Calculations on Mg3Lu4Al [#123] with HSE06 yield a volume of 25.0 Å³ per atom.
With BEEF-vdW, we obtain for Ag2C3S3 [#2] (on the lattice of Cu2C3S3) a density of states within about 0.4 eV of the Fermi level of 0.197 states/eV per atom.
Calculations on BI3 [P63/m] (at 6 GPa) with LDA yield a mean electron mass of 0.59 electron masses.
With SOGGA, we obtain for MoMn3S4 [#215] (remark: doubtful) a density of states within about 0.2 eV of the Fermi level of 0.593 states/eV per atom, a spin polarisation near the Fermi level of 88.24 % and a largest spin moment on one atom of 3.093 μB.
Calculations on VCuZn2 [P4/mmm] with PBEsol (remark: not the ground state) yield a computed band gap of 0.00 eV.
With rVV10, we obtain for C4H4TlI3N2 [P-1] (-0.75% uniaxial strain along [010]) (remark: doubtful) a mean electron mass of 1.43 electron masses.
With PBEsol, we obtain for NiVO4 [#74] (+1.2% biaxial strain in the (001) plane) (remark: doubtful) an energy relative to the unstrained cell of 4.027 meV/atom and a mean in-plane stress, positive in tension of 5.997 GPa.
With PBEsol, we obtain for TaAu [#123] a computed band gap of 0.00 eV.
With r²SCAN, we obtain for Hf4WN4 [#87] (+3.6% biaxial strain in the (100) plane, other dimensions held) a density of states within about 0.2 eV of the Fermi level of 0.181 states/eV per atom and a mean in-plane stress, positive in tension of 18.84 GPa.
Calculations on C14H22CuN4 [#2] with M06-SX yield a net moment of 0.02 μB per atom.
Calculations on KRuF2Cl2 [P4/mmm] with r²SCAN yield a volume of 21.0 Å³ per atom.
With rev-vdW-DF2, we obtain for HfBr2Cl [#38] an energy of formation of -1.67 eV per atom.
Calculations on Sc2Au2In3 [#12] with r²SCAN yield a mean distance from the In site to its first shell of neighbours of 3.017 Å.
With r²SCAN, we obtain for LaZn4Ga2 [Cmmm] (at 5 GPa) a lattice constant a of 4.161 Å, a lattice constant b of 13.86 Å, a lattice constant c of 4.132 Å, a density of 7.524 g/cm³ and a mean distance to the nearest neighbour of 2.591 Å.
With LAK, we obtain for Sr2Zn3Al5 [#115] (-3% biaxial strain in the (110) plane) a computed band gap of 0.00 eV.
With PBEsol, we obtain for KSnS2 [R-3m] a computed band gap of 0.00 eV.
Calculations on CdRhCl6 [#148] with rSCAN yield a density of states within about 0.2 eV of the Fermi level of 0.755 states/eV per atom.
Calculations on HfSi5N8 [#82] (+3% biaxial strain in the (001) plane) with B3PW91 yield a computed band gap of 4.91 eV.
Calculations on Co4NiCu3 [R-3m] (at 5 GPa) with PBEsol yield a density of states within about 0.2 eV of the Fermi level of 1.032 states/eV per atom, a spin polarisation near the Fermi level of -70.34 % and a largest spin moment on one atom of 1.622 μB.
With r²SCAN, we obtain for Ca2V2Ni11Pd [I4/mmm] (at 4 GPa) a density of states within about 0.4 eV of the Fermi level of 0.809 states/eV per atom.
Calculations on anatase TiO2 [I41/amd] (-0.5% uniaxial strain along [100]) with rigid-ion Morse (force field) yield an energy relative to the unstrained cell of 0.218 meV/atom and a uniaxial stress, positive in tension of -1.224 GPa.
Calculations on Cd3Be2Se4Te [#160] (+2% uniaxial strain along [0001]) with mBEEF yield a computed band gap of 0.43 eV.
Calculations on Ta3PdIr2 [#123] with PBEsol (remark: without LO-TO splitting) yield a top optical phonon of 185 cm⁻¹.
With PBEsol, we obtain for CsCl-type LaIn [#221] a density of states within about 0.2 eV of the Fermi level of 0.595 states/eV per atom, a mean Fermi velocity of 3.312 10⁵ m/s, a shear modulus (Hill average) of 21.98 GPa, a Young's modulus (Hill average) of 58.08 GPa, an elastic constant C11 of 65.25 GPa and an elastic constant C12 of 48.58 GPa.
Calculations on nickel cyanamide [#63] with LDA yield a largest spin moment on one atom of 0.669 μB.
Calculations on Ni2SiO4 [Fd-3m] with MACE-MPA-0 (machine-learned potential) yield a volume of 9.6 Å³ per atom. In the lab, it shows a volume of 9.30 Å³/atom (293 K, diffraction).
Calculations on LiO2I [#15] with MGGAC yield a median energy of the optical transitions of 4.872 eV.
With PBEsol, we obtain for HfTi4MoSi4 [#83] (-1.2% uniaxial strain along [110]) a density of states within about 0.2 eV of the Fermi level of 0.463 states/eV per atom, an energy relative to the unstrained cell of 2.055 meV/atom and a uniaxial stress, positive in tension of -3.408 GPa.
With r²SCAN, we obtain for NaAuI6 [P-1] a shear modulus (Hill average) of 3.46 GPa, a Young's modulus (Hill average) of 8.83 GPa, a Poisson's ratio (Hill average) of 0.276, a longitudinal speed of sound in a polycrystal of 1.575 km/s and a transverse speed of sound in a polycrystal of 0.876 km/s.
With r²SCAN+SOC, we obtain for UReB3 [P63/mmc] (+1.6% uniaxial strain along [11-20]) a density of states within about 0.2 eV of the Fermi level of 0.834 states/eV per atom, an energy relative to the unstrained cell of 4.749 meV/atom and a uniaxial stress, positive in tension of 8.040 GPa.
Calculations on PbMn2F6 [#162] (spins alternating (0001) planes) with optB88-vdW+U+SOC yield a net moment of 0.00 μB per atom.
Calculations on LiCd2GaTe4 [#121] with PBEsol (remark: without LO-TO splitting) yield a top optical phonon of 310 cm⁻¹.